Crystal; Space group; System; measured; Method; Remark; Result
monoclinic Sn₄N₅; #12; -; -; PBEsol; -; N(E) within ~0.2 eV of E_F 0.191 states/eV per atom
tetragonal Cu₂ZnGeTe₄; #82; at 6 GPa; -; r2SCAN; -; average volume per atom 24.9 Å³/atom
rhombohedral Cd₃Sn₄S₃Se₄; #160; -; -; r2SCAN; -; average volume per atom 24.3 Å³/atom
CsRbOsCl4Br2; I-4m2; -; -; r2SCAN; -; formation enthalpy -1.39 eV/atom
Ba3GeS4; P4/mmm; -; -; HSE06; -; theoretical electronic band gap 1.93 eV
tetragonal Sr₂CaPBi; #123; at 3 GPa; -; HSE06; -; relative change in volume ΔV/V_0 -7.139 %
rhombohedral GaIn₃AlN₅; #160; -; -; PBEsol; without LO-TO splitting; top zone-centre optical mode 732 cm^-1
monoclinic TiPd₂Au₄; #12; -; -; PET-MAD-S 1.6 (machine-learned potential); -; "G_VRH 43.08 GPa; Young's modulus E in the Hill approximation 117.2 GPa; Poisson's ratio (Hill) 0.360; longitudinal sound speed in the polycrystalline material 3.613 km s⁻¹; shear sound speed (polycrystalline) 1.687 km s⁻¹; θ_D^el 222.4 K"
monoclinic Pt₂CoNiAl₆; #6; +1.5% biaxial strain in the (001) plane; -; PBEsol; -; "N(E) within ~0.2 eV of E_F 0.318 states/eV per atom; E_strain 5.677 meV atom⁻¹; average in-plane stress (tensile positive) 4.138 GPa"
orthorhombic Sc₆TeSe; #38; +1% biaxial strain in the (001) plane; -; HISS+SOC; -; theoretical electronic band gap 0.00 eV
monoclinic CuCdGaS₃; #8; P1 order with 57% unlike pairs; -; r²SCAN+D3(BJ); -; "hole effective mass (harmonic mean over directions) 0.421 mₑ; relative energy vs. Cm ordering 14.68 meV atom⁻¹"
TiAl2; I41/amd; at 10 GPa; TiAl2 (Cmmm) at ambient pressure: volume = 16.09 Å³/atom (diffraction); MACE-MPA-0 (machine-learned potential); -; average volume per atom 14.7 Å³/atom
rock-salt ZnS; Fm-3m; -1.6% biaxial strain in the (001) plane; unstrained ZnS (phase not stated): band gap = 3.54 eV (298 K); HSE06; doubtful; theoretical electronic band gap 0.58 eV
Cs2TeI6; Fm-3m; -; -; PET-MAD-S 1.6 (machine-learned potential); -; average volume per atom 46.2 Å³/atom
USn; P63/mmc; -; -; HSE06; -; theoretical electronic band gap 0.00 eV
monoclinic Ga₄TeSe₅; #5; -; -; PBEsol; -; formation enthalpy -0.36 eV/atom
monoclinic C₁₈H₈N₄O₂; #12; +2% uniaxial strain along [100]; -; r²SCAN+D3(BJ); -; theoretical electronic band gap 1.68 eV
rhombohedral Ga₇As₃Sb₄; #146; -; -; PBEsol+D3(BJ); doubtful: the gap is so narrow that the bands may be crossed or inverted; theoretical electronic band gap 0.14 eV
rhombohedral BaCdPCl; #160; on the lattice of BaSrPCl; -; PET-MAD-S 1.6 (machine-learned potential); -; bulk modulus B 13 GPa
tetragonal V₂CoNiSi₂; #115; +1% biaxial strain in the (001) plane, other dimensions held; -; PBEsol; -; "mean nearest-neighbour (NN) spacing 2.336 Å; shortest Co–X distance (X in the first shell) 2.327 Å; largest Co–ligand distance in the first coordination shell 2.362 Å"
monoclinic K₂H₂Te; #15; -; -; PBEsol; doubtful; hole effective mass (harmonic mean over directions) 3.359 mₑ
LiVPO5; Aem2; -; -; revTPSS; doubtful: it includes the strain energy of another functional's geometry; E − E(Pnma) 36.72 meV atom⁻¹
ScMn6Al2Ge4; P-6m2; spins ferromagnetic; -; PBEsol; -; total magnetic moment per atom 0.72 μB/atom
Zr4SnSe6Te4; P3m1; -; -; LDA; -; N(E) within ~0.4 eV of E_F 0.251 states/eV per atom
Rh4Sb4SeS3; R3; -; -; LDA; -; theoretical electronic band gap 0.85 eV
tetragonal Fe₄Al₃; #139; -; -; BLYP; -; total magnetic moment per atom 1.10 μB/atom
C3I3N3; R-3c; at 3 GPa; -; HSE06+D3; -; CBM effective mass 0.89 mₑ
BaSrGa4O8; P1; -; -; HSE06; -; theoretical smallest direct gap 4.784 eV
orthorhombic CsRbSrH₄; #63; -; -; r2SCAN; -; CBM effective mass 0.78 mₑ
Pb2HgSnSe2S2; Pm; -; -; MS-B86bl; -; theoretical electronic band gap 0.00 eV
tetragonal Nb₂Si₃C₅; #119; -1.2% biaxial strain in the (001) plane; -; TM; -; N(E) within ~0.2 eV of E_F 0.261 states/eV per atom
tetragonal Y₄Zn₄AlPb; #83; -2.4% biaxial strain in the (100) plane; -; PBEsol; -; "N(E) within ~0.2 eV of E_F 0.676 states/eV per atom; E_strain 11.33 meV atom⁻¹; average in-plane stress (tensile positive) -3.535 GPa"